Calculations on Zn3PSb (space group Pmm2) (-1.2% biaxial strain in the (001) plane) with DFT (LDA) yield a volume of 19.8 Å³/atom. Calculations on CuO5Zn4 (space group R3m, no. 160) with DFT (PBE) yield a volume of 12.3 Å³/atom. Calculations on ordered In0.75Ga0.25P (space group R3m, no. 160) (+1% uniaxial strain parallel to [0001]) with GFN1-xTB (tight binding) yield a volume of 25.4 Å³/atom. Calculations on rock-salt MgS (space group Fm-3m) with DFT (PBEsol) yield a volume of 17.4 Å³/atom. In the lab, MgS (Fm-3m) shows a volume of 17.61 Å³/atom (diffraction). With DFT (PBE), we obtain for Co2Dy3Ge3 (space group Cmcm, no. 63) a volume of 19.1 Å³/atom. Calculations on Co3RhRu4 (space group Pmm2, no. 25) (+1% biaxial strain parallel to (001)) with DFT (PBEsol) yield a volume of 12.4 Å³/atom. Calculations on HfS8W3 (space group P-6m2, no. 187) with PBE+D3(BJ) yield a volume of 18.3 Å³/atom. Calculations on CMoNNb (space group P3m1, no. 156) with PET-OMAD-S (machine-learned potential) yield a volume of 10.4 Å³/atom. Calculations on ordered Ta0.5Nb0.5Bi (space group Imm2, no. 44) with DFT (LDA) yield a volume of 22.0 Å³/atom. Calculations on Ba2NiS6W (space group Fm-3m, no. 225) with DFT (PBEsol) yield a volume of 20.6 Å³/atom. Calculations on CGe2Si (space group P-6m2, no. 187) (at 2 gigapascals) with DFT (LDA) yield a volume of 14.9 Å³/atom. Calculations on NiRu5Ti4 (space group P4/mmm, no. 123) with MACE-MPA-0 (machine-learned potential) yield a volume of 14.2 Å³/atom.